Calculated properties

* AgLiBi2O6 (R3): WC (remark: doubtful: it includes the strain energy of another functional's geometry) E_f -0.92 eV atom⁻¹
* Y3In2GaN6 (P4mm): PET-OMAD-S (machine-learned potential) mean atomic volume 13.1 A^3/atom
* GeSSe, sheet: HSE06 calculated bandgap energy 0.79 eV
* zinc-blende CuBr, biaxial ε_∥ = +2%, (001) plane: rev-vdW-DF2 (remark: without LO-TO splitting) maximum zone-center phonon frequency (no LO-TO splitting) 130 1/cm [lab value: unstrained CuBr (F-43m): highest zone-centre phonon 135 cm⁻¹ (77 K, inelastic neutron scattering)]
* Mn3FeSi4 (R3), uniaxial strain ε = +1% along [0001]: PBE net magnetization 0.37 μ_B/atom
* K2TeBr3I3 (R3m): RPBE (remark: doubtful: it includes the strain energy of another functional's geometry) E_f -0.87 eV atom⁻¹
* paraelectric CsH2PO4, uniaxial strain ε = -3% along [001]: AM05 mean atomic volume 14.4 A^3/atom [lab value: unstrained CsH2PO4 (P21/m): volume 14.67 Å³/atom (diffraction)]
* double perovskite Ba2MgWO6, uniaxial strain ε = -1.5% along [001]: MACE-MPA-0 (machine-learned potential) mean atomic volume 13.8 A^3/atom [lab value: unstrained Ba2MgWO6 (Fm-3m): volume 13.35 Å³/atom (diffraction)]
* GeSiO4 (Cmmm): rev-vdW-DF2 calculated bandgap energy 2.80 eV
* IrRh (P-3m1): MACE-MPA-0 (machine-learned potential) mean atomic volume 14.3 A^3/atom
* Cs2LiInI6 (P4/mmm): PBEsol mean atomic volume 41.0 A^3/atom
* α′-Ag3In, biaxial ε_∥ = +1.5%, (110) plane: revTPSS mean atomic volume 18.0 A^3/atom [lab value: unstrained Ag3In (Pm-3m): volume 17.79 Å³/atom (diffraction)]
* SiTeH2 (P4/mmm): PBEsol (remark: without LO-TO splitting) maximum zone-center phonon frequency (no LO-TO splitting) 1310 1/cm
* MnLi (Pm-3m): PBEsol (remark: not the ground state) ρ 3.711 g/cc, mean nearest-neighbour distance 2.620 angstrom, unit-cell edge length a 3.025 angstrom, avg. NN distance at the Li site (8 neighbors) 2.620 angstrom
* ordered Cd0.5Zn0.5S (P3m1): r2SCAN unit-cell edge length a 3.965 angstrom, lattice parameter c 13.16 angstrom, ρ 4.483 g/cc, mean nearest-neighbour distance 2.403 angstrom
* Cu2Al2SbPCl2 (C2), biaxial ε_∥ = -1.6%, (100) plane: PBE mean atomic volume 25.6 A^3/atom
* ordered Sc0.5In0.5N (R-3m), at a pressure of 6 GPa: GW (G0W0 from PBE) calculated bandgap energy 2.94 eV
* KYTi2O6 (P4/mmm), constrained to the KYSn2O6 lattice: PBE hole effective mass (harmonic mean over directions) 1.564 mₑ
* CdNiO2 (R-3m): PET-OMat-S (machine-learned potential) B_0 157 GPa
* CuInP2Se6, isolated sheet: PBEsol unit-cell edge length a 6.330 angstrom, mean nearest-neighbour distance 2.305 angstrom, z_max − z_min of the atomic positions 3.381 angstrom, distance from selenium to the closest atom in its first coordination shell 2.207 angstrom, first-shell Se bond distance (max.) 2.207 angstrom
* MoPtNiAl3 (Amm2): r2SCAN ρ 8.630 g/cc, mean nearest-neighbour distance 2.600 angstrom, unit-cell edge length a 3.465 angstrom, cell parameter along the b axis 3.920 angstrom, lattice parameter c 12.20 angstrom, avg. NN distance at the Mo site (8 neighbors) 2.642 angstrom
* ZrNbSi2 (Pmc21): TPSS density of states N(E) averaged over approximately E_F ± 0.4 eV 0.460 states/eV per atom
* corundum-type In2O3 (R-3c): LDA E_f -1.91 eV atom⁻¹ [lab value: formation enthalpy -925.92 kJ/mol (α, 298 K)]
* Nb4CN3 (Pm), -1.5% biaxial strain in the (100) plane: PBE mean atomic volume 11.9 A^3/atom